First-principles data

Calculations on delta-titanium(III) nitride with hybrid DFT (HSE06) yield a net moment of 0.00 μB/atom.
Calculations on K2ZnSn2Se6 in P4/ncc (on the r2SCAN+rVV10 structure) with hybrid DFT (HSE06) yield a calculated band gap of 2.48 eV. Experiment gives K2ZnSn2Se6 (tetragonal) a band gap of 1.71 eV.
With revPBE+D3, we obtain for scheelite-type SrMoO4 in I41/a a highest phonon at Γ with LO-TO splitting of 892 cm⁻¹.
With BEEF-vdW, we obtain for face-centered cubic elemental rhodium an elastic constant C33 of 375 GPa, an elastic constant C44 of 172 GPa and an elastic constant C66 of 172 GPa. Experimentally, it has a C44 of 184 GPa (fcc, 300 K).
Calculations on hexagonal Mn5Si3 in P6_3/mcm with optB86b-vdW yield a lattice constant a of 6.742 Å and a lattice constant c of 4.604 Å. In the lab, it shows a = 6.898, c = 4.802 Å (hexagonal D8_8).
Calculations on fcc strontium with B3LYP yield a Debye temperature of 95.7 K. As measured, it has a Debye temperature of 148 K (fcc).
Calculations on cubic sodium chlorate with B3LYP yield an isotropic shear modulus of 14.1 GPa, an isotropic Young's modulus of 35.7 GPa, an isotropic Poisson's ratio of 0.265, an elastic constant C11 of 47.4 GPa, an elastic constant C12 of 14.3 GPa and an elastic constant C13 of 14.3 GPa. As measured, it has a shear modulus of 13.8 GPa (cubic, 298 K, Hill average of single-crystal constants, ultrasonic pulse), a Poisson's ratio of 0.271 (cubic, 298 K, Hill average of single-crystal constants, ultrasonic pulse), a C11 of 50.9 GPa (cubic, single crystal) and a C12 of 14.1 GPa (single crystal, 293 K, ultrasonic).
Calculations on Ba3Tb2P4S16 in Pbcn with DFT (r2SCAN) yield a volume of 25.4 Å³/atom. When Ba3Tb2P4S16 (Pbcn) is measured, the volume is 24.74 Å³/atom (293 K, diffraction).
Calculations on CsCl-type thallium monobromide with DFT (LDA) (remark: without LO-TO splitting) yield a top optical phonon of 47 cm-1. When TlBr (Pm-3m) is measured, the zone-centre TO phonon is 43 cm⁻¹ (infrared reflectivity oscillator fit).
With vdW-DF3-opt2, we obtain for corundum-type Mg4Ta2O9 in P-3c1 (remark: without LO-TO splitting) a top optical phonon of 800 cm-1. When it is measured, the highest zone-centre phonon is 823 cm⁻¹ (powder, 84 K, Raman scattering).
Calculations on NbBr5 in P-1 with revPBE+D3 yield a volume of 30.1 Å³/atom. Experiment gives it a volume of 30.28 Å³/atom (215 K, diffraction).
With DFT (r2SCAN), we obtain for Heusler Ni2MnSn in Fm-3m a volume of 13.6 Å³/atom. Experimentally, Ni2MnSn (Fm-3m) has a volume of 13.85 Å³/atom (diffraction).
With G0W0 from r2SCAN+U with spin-orbit coupling, we obtain for stannite-type copper cobalt tin sulphide (at the r2SCAN geometry) a calculated band gap of 1.06 eV.
With vdW-DF3-opt2, we obtain for LuCo3B2 in P6/mmm a net moment of 0.00 μB/atom.
With PBE0, we obtain for Ba3V4O13 in C2/c a lattice constant a of 15.834 Å, a lattice constant b of 8.948 Å, a lattice constant c of 10.296 Å and a cell angle β of 110.18 degrees. When it is measured, a = 16.107, b = 8.949, c = 10.171 Å (powder XRD, on the paper's own axes).
Calculations on CdI2-type manganous iodide with DFT (r2SCAN) yield a lattice constant a of 4.155 Å and a lattice constant c of 7.135 Å. As measured, it has a = 4.146 Å (hexagonal).
Calculations on aluminium triiodide (AlI3) in P2_1/c with r2SCAN0 yield a calculated band gap of 5.23 eV.
With AM05, we obtain for C40 vanadium disilicide in P6_422 a spin moment of V of 0.00 μB.
With DFT-PBE, we obtain for alpha-VIr in Cmmm an energy of formation of -0.53 eV/atom.
With DFT (r2SCAN), we obtain for niobium tin carbide MAX phase an energy of formation of -0.49 eV/atom.
With rev-vdW-DF2, we obtain for ErPt2 Laves phase an energy of formation of -1.12 eV/atom. When it is measured, the formation enthalpy is -323.3 kJ/mol (powder, direct synthesis calorimetry).
Calculations on LiAl(PO4)(OH) in P-1 with r2SCAN+D4 yield a lattice constant a of 5.014 Å, a lattice constant b of 5.177 Å, a lattice constant c of 7.012 Å, a cell angle α of 106.55 degrees, a cell angle β of 109.34 degrees and a cell angle γ of 97.92 degrees. As measured, it has a = 5.18, b = 7.15, c = 5.04 Å (triclinic montebrasite, structure determination from earlier work, on the paper's own axes).
Calculations on Co2FeSi in Fm-3m with OFR2 yield a net moment of 1.42 μB/atom. Measurements on Co2FeSi (Fm-3m) find a saturation moment per atom of 1.492 μB (L2_1 Heusler, 5 K, SQUID magnetometry).
Calculations on zinc-blende aluminum monophosphide in F-43m with DFT-PBEsol (remark: without LO-TO splitting) yield a top optical phonon of 434 cm-1. Experimentally, it has a zone-centre TO phonon of 439 cm⁻¹ (sphalerite, 298 K).
Calculations on NaSc(SeO3)2 in Pnma with hybrid DFT (HSE06) yield a lattice constant a of 12.926 Å, a lattice constant b of 5.495 Å and a lattice constant c of 8.216 Å. Measurements on it find a = 12.807, b = 5.465, c = 8.141 Å (298 K, diffraction, on the paper's own axes).
Calculations on Bi3O4Cl in C2/c with revPBE yield a lattice constant a of 20.207 Å, a lattice constant b of 5.882 Å, a lattice constant c of 5.935 Å and a cell angle β of 107.11 degrees.
With BLYP, we obtain for zinc-blende BP in F-43m an isotropic shear modulus of 159 GPa, an isotropic Young's modulus of 351 GPa, an isotropic Poisson's ratio of 0.105, an elastic constant C11 of 328 GPa, an elastic constant C12 of 58.5 GPa and an elastic constant C13 of 58.5 GPa. In experiments on it, the shear modulus is 136 GPa, the Young's modulus is 324 GPa, the Poisson's ratio is 0.19, the C11 is 354 GPa (single crystal, picosecond interferometry at room temperature) and the C12 is 100 GPa (zincblende, 298 K, Brillouin scattering).
With RPBE, we obtain for chalcocyanite (cupric sulfate) (remark: it relaxed far from the starting structure; of the electrons alone, at long wavelengths) a refractive index of 2.55 and a birefringence of 0.535. When it is measured, the refractive index is 1.733 (chalcocyanite, at 589 nm).
Calculations on rhodochrosite (MnCO3) in R-3c with r2SCANh yield a calculated least direct gap of 4.96 eV.
Calculations on cotunnite-type tin dichloride with LAK yield a lattice constant a of 8.102 Å, a lattice constant b of 4.435 Å and a lattice constant c of 9.473 Å. Experiment gives SnCl2 (Pnma) a = 7.793, b = 4.43, c = 9.207 Å (diffraction, on the paper's own axes).
Calculations on B1 rubidium hydride with DFT-PBE yield an energy of formation of -0.16 eV/atom. When it is measured, the formation enthalpy is -13 kcal/mol (rock-salt).
With PBE0, we obtain for molybdenum(III) sulfide (Mo2S3) in P2_1/m a calculated band gap of 0.00 eV.